First-principles data

According to HSE06, Rb2GeAs2 (space group No. 72) has a computed band-gap energy of 1.6 eV.
At the r2SCAN level, α-NaVO3 (space group C2/c) shows an average volume per atom of 14 Å^3/atom. In the lab, NaVO3 (Cc) shows a volume of 13.74 Å³/atom (diffraction).